{"formula": "VZr₂B₄", "sg": "Immm", "xc": "PET-OMAD-S (machine-learned potential)", "Hill shear modulus [GPa]": 140.1, "isotropic Young's modulus in the Voigt–Reuss–Hill (VRH) scheme [GPa]": 339.2, "Poisson's ratio (Hill)": 0.211, "aggregate compressional wave velocity VP [km/s]": 7.928, "polycrystalline shear wave velocity [km/s]": 4.797, "θD from elastic constants [K]": 714.6}
{"formula": "MnNbTe₄", "sg": "P2/m", "case": "on the lattice of IrMnTe4", "xc": "rVV10", "net spin moment [Bohr magnetons per atom]": 0.67}
{"formula": "PdSi₂", "sg": "Fm-3m", "xc": "vdW-DF-C09", "lowest zone-center optical phonon frequency (negative if imaginary) [cm-1]": 245.0}
{"formula": "K2LiSb", "sg": "R3m", "xc": "HSE06", "remark": "without LO-TO splitting", "ω_max(Γ) [cm-1]": 249}
{"formula": "CuSi", "sg": "Pm-3m", "xc": "PBEsol", "E_f [eV/atom]": 0.25}
{"formula": "InB₃Sb₂As₂", "sg": "Cm", "xc": "LDA", "E_f [eV/atom]": 0.38}
{"formula": "RhMn", "sg": "Pm-3m", "case": "+2.4% biaxial strain in the (110) plane, other dimensions held", "xc": "PBEsol+DMFT", "largest long-lived d-shell local moment in the paramagnetic state [μB]": 3.886, "maximum short-time (τ = 0) d-shell moment [μB]": 4.001}
{"formula": "ramsdellite titania", "sg": "Pnma", "case": "-1.2% biaxial strain in the (100) plane", "xc": "PBEsol", "volume per atom [Å3/atom]": 11.1, "experimental value": "unstrained TiO2 (Pnma): volume = 11.43 Å³/atom (diffraction)"}